Computed values

When orthorhombic ordered Mg₀.₂Hg₀.₄Zn₀.₄Te (C222) is calculated with DFT-r2SCAN, the enthalpy of formation is -0.50 eV/atom.
We ran HSEsol on tetragonal Al₅Mn₂Mo (I4/mmm) (-4.5% uniaxial deformation along [100]) and found that its volume per atom is 14.2 Å³ per atom.
We ran DFT-r2SCAN on CrAg5P (P4/mmm) (on the lattice of CrPd5P) and found that its D(E) averaged from about 0.2 eV below to about 0.2 eV above EF is 0.373 states/eV per atom, its spin polarisation near the Fermi level is 16.97 % and its highest spin magnetic moment among all atomic sites is 3.634 μ_B.
When rhombohedral Mo₂V₃Al₂ (R3̄m) is calculated with MACE-MPA-0 (machine-learned potential), the volume per atom is 14.5 Å³ per atom.
When monoclinic Ni₃Co₇ (C2/m) is calculated with DFT-PBEsol, the magnetic moment is 1.33 μB per atom.
When orthorhombic AlGa₂Te₄ (Aem2) is calculated with WC (remark: doubtful: it includes the strain energy of another functional's geometry), the enthalpy of formation is -0.24 eV/atom.
We ran vdW-DF-C09 on trigonal Mo₂ZrO₈ (P3̄m1) and found that its reciprocal of the direction-averaged inverse hole effective mass is 4.180 m_0.
We ran PET-OMat-S (machine-learned potential) on Rh4NiPt5 (P3m1) and found that its enthalpy of formation is 0.04 eV/atom.
We ran PET-OMat-S (machine-learned potential) on monoclinic Ti₃Co₂Ge₄ (C2/m) and found that its enthalpy of formation is -0.47 eV/atom.
When monoclinic TaSn₂Te₆ (C2/m) is calculated with DFT (LDA), the D(E) averaged from about 0.2 eV below to about 0.2 eV above EF is 0.457 states/eV per atom.
When Ca2MgHg4Ga3 (P-4m2) (on the lattice of Ca2MgAu4Ga3) is calculated with BLYP, the D(E) averaged from about 0.2 eV below to about 0.2 eV above EF is 0.401 states/eV per atom.
When tetragonal Pd₂Pt₇Cu₅W₂ (I4̄2m) is calculated with PET-OMat-S (machine-learned potential), the enthalpy of formation is -0.11 eV/atom.
When MgHg5Te6 (P3m1) is calculated with DFT-HSE06, the theoretical E_gap is 0.25 eV.
We ran DFT-PBEsol on TaTiSn2Se8 (C2/m) and found that its volume per atom is 24.9 Å³ per atom.
We ran DFT-r2SCAN on Pd5AuP (P4/mmm) and found that its D(E) averaged from about 0.2 eV below to about 0.2 eV above EF is 0.461 states/eV per atom, its Voigt–Reuss–Hill shear modulus is 48.86 GPa, its VRH Young's modulus is 134.2 GPa, its elastic constant C11 is 230.7 GPa, its elastic constant C12 is 170.3 GPa and its elastic constant C13 is 134.6 GPa.
When orthorhombic CdPbSe₂ (Pmc2₁) is calculated with GLLB-SC, the reciprocal of the direction-averaged inverse hole effective mass is 0.663 m_0.
We ran DFT-r2SCAN on hexagonal Pt₅Mo (P6̄2m) and found that its D(E) averaged from about 0.2 eV below to about 0.2 eV above EF is 1.137 states/eV per atom.
We ran rVV10 on triclinic C₄H₁₂F₄O₂S₂Sn₂ (P1̄) (at a pressure of 1.5 GPa) and found that its volume per atom is 10.7 Å³ per atom. In the lab, C4H12F4O2S2Sn2 (P-1) at ambient pressure shows a volume of 11.90 Å³/atom (100 K, diffraction).
We ran DFT-PBEsol on orthorhombic SnCu₅ (Cmmm) (at a pressure of 16 GPa) and found that its D(E) averaged from about 0.2 eV below to about 0.2 eV above EF is 0.268 states/eV per atom.
When tetragonal ordered Mg₀.₅Hg₀.₅Se (P4̄m2) is calculated with DFT-PBEsol, the elastic constant C33 is 56.09 GPa, the elastic constant C44 is 21.54 GPa, the νH is 0.366, the longitudinal wave velocity of the polycrystalline aggregate is 3.447 km s⁻¹, the S-wave velocity of the polycrystalline material is 1.587 km s⁻¹ and the θD from elastic constants is 176.2 K.
When SrSnO2Br2 (P4mm) is calculated with r2SCAN+rVV10, the enthalpy of formation is -1.92 eV/atom.
When ZrVCu2Si4 (P4mm) is calculated with PET-OMat-S (machine-learned potential), the lowest optical phonon frequency at Γ (imaginary shown as negative) is 134.4 cm⁻¹.
When rhombohedral NiPtTi₂Si₂ (R3m) (+1.2% uniaxial deformation along [112̄0]) is calculated with SCAN+rVV10, the elastic strain energy is 1.724 meV atom⁻¹ and the tension-positive uniaxial stress is 2.889 GPa.
When orthorhombic ZnPbSrSb₂ (Cmc2₁) is calculated with DFT-r2SCAN, the density ρ is 6.504 g/cm3, the mean nearest-neighbor separation is 2.964 angstrom, the a-axis lattice constant is 4.759 angstrom, the unit-cell parameter b is 17.50 angstrom, the c-axis lattice parameter is 7.404 angstrom and the average nearest-neighbor distance at the 14-coordinate Pb site is 3.540 angstrom.
We ran PBEsol+DMFT on tetragonal Mg₃FeLu₄ (P4/mmm) and found that its theoretical E_gap is 0.00 eV.
When orthorhombic AgLaSrS₂Se (Cmcm) is calculated with evGW@r2SCAN, the theoretical E_gap is 3.34 eV.
When tetragonal MnCaBaO₄ (I4mm) (uniaxial ε_[001] = +1.5%, ε⊥ = 0) is calculated with DFT-HSE06 (remark: doubtful), the reciprocal of the direction-averaged inverse hole effective mass is 1.133 m_0.
When hexagonal ZnS (P6₃mc) (-1.2% uniaxial deformation along [112̄0]) is calculated with DFT-PBEsol, the reciprocal of the direction-averaged inverse hole effective mass is 0.421 m_0, the elastic strain energy is 0.959 meV atom⁻¹ and the tension-positive uniaxial stress is -1.213 GPa. Experiment gives unstrained ZnS (phase not stated) a hole mass of 0.58 m_e.
We ran DFT-HSE06 on hexagonal K₄Na₂PBi (P6̄m2) and found that its theoretical smallest valence-to-conduction band gap at the same k-point is 0.466 eV and its reciprocal of the direction-averaged inverse hole effective mass is 0.362 m_0.
When tetragonal Ga₆NiLi (P4/mmm) is calculated with r2SCAN+SOC, the D(E) averaged from about 0.2 eV below to about 0.2 eV above EF is 0.303 states/eV per atom.
We ran WC on monoclinic ordered Si₀.₅Ge₀.₂₅Sn₀.₂₅ (P2/m) and found that its theoretical E_gap is 0.00 eV.
When tetragonal InIr₂Ta (P4/mmm) is calculated with PBEsol+SOC, the D(E) averaged from about 0.2 eV below to about 0.2 eV above EF is 0.791 states/eV per atom.